| formula | symmetry | case | functional | calculated energy band gap [eV] | expt. |
|---|---|---|---|---|---|
| orthorhombic disilver chromate | - | on the r2SCAN structure | G0W0 from r2SCAN | 2.39 | band gap = 1.69 eV (orthorhombic, powder, 300 K, UV-vis diffuse reflectance) |
| rock-salt potassium bromide | - | - | r2SCAN0 | 6.65 | band gap = 7.5 eV (rock-salt, approximate) |
| Ag2WO4 | Pnn2 | on the HSE06 structure | HSE06 with spin-orbit coupling | 3.32 | optical gap = 3.22 eV (at an unstated temperature, on a commercial sample) |
| LiBa4Ga5Se12 | P-421c, #114 | on the r2SCAN+rVV10 structure | hybrid DFT (HSE06) | 2.93 | - |
| defect chalcopyrite mercury indium selenide | - | on the r2SCAN+rVV10 structure | G0W0 from r2SCAN, plus r2SCAN's shift by spin-orbit coupling | 1.52 | band gap = 1.58 eV (experimental column of Table 2) |
| BGSe (BaGa4Se7) | Pc, #7 | on the r2SCAN+rVV10 structure | r2SCAN0 | 3.55 | band gap = 2.64 eV |
| Re4Si7 | Cm, #8 | - | RPBE | 0.00 | ReSi1.75 (alloy, triclinic, P1): band gap = 0.12 eV (298 K, indirect, optical measurements) |
| rock-salt magnesium monosulfide | Fm-3m, #225 | - | r2SCANh | 4.06 | - |